First-principles data

According to r²SCAN, LiPt₂Al in Fm-3m, no. 225 has a mean atomic volume of 13 Å3/atom.
At the HSE06 level, α-SnS shows a calculated smallest direct gap of 1.65 eV, a volumetric mass density of 4.98 g/cm³ and an E_hull (compound itself excluded from the hull) of -80 meV atom⁻¹. When it is measured, the smallest direct gap is 1.5 eV (orthorhombic alpha) and the density is 5.08 g/cm³ (orthorhombic).
According to r²SCAN, Rh₂MnIn in Fm-3m, no. 225 has a maximum on-site magnetic moment of 4.03 μB, a μ_0M_s of 0.00 T, an abs(P(EF)) of 0.0 % and an E(lowest non-FM order) − E(FM) of -14 meV per magnetic atom.
According to r²SCAN, Li₂CaSnS₄ in I-42m, no. 121 has an ε(0) of 12.
At the r²SCAN level, Sr₄Cl₅F₃ in Pm, no. 6 (remark: without LO-TO splitting) shows a highest-frequency Γ mode without LO–TO splitting of 309 1/cm.
According to r2SCAN+rVV10, Zn(NH₃)CN₂ in Fdd2, no. 43 has a magnetic moment per atom of 0.0 μB/atom.
According to r²SCAN, LiGe in I41/a has a compression modulus of 45 GPa.
According to r²SCAN, MgRh₆P₄ in P-6m2, no. 187 has a −ε′/ε″ (532 nm) of 0.00, a reflectance R at λ = 532 nm of 45 %, a T_vis (daylight, 10 nm thick film) of 26 % and a ΔR between polarizations at 532 nm of 9 points.
At the PBE+D3 level, TiAs2S2 in R-3m shows a heat of formation of -0.8 eV/atom.
At the r²SCAN level, AgBiSbAs₅P₈ in P2₁/m, no. 11 shows a heat of formation of 0.0 eV/atom.
According to PBEsol, La₃GaH in Pm-3m, no. 221 has a mean atomic volume of 24 Å3/atom.
According to r2SCAN+rVV10, RbICl₂ in R-3m, no. 166 has a magnetic moment per atom of 0.0 μB/atom.